Calculated properties

formula  space group  case  functional  calculated largest spacing between adjacent energy levels near the Fermi level [eV]  calculated energy separation between the highest filled and lowest empty states [eV]  measured
YPtSb  F-43m  neutral Pt vacancy, 24-atom cell  HSE06@PBE  0.318  0.318  undoped YPtSb (F-43m): band gap = 0.16 eV (high-temperature resistivity)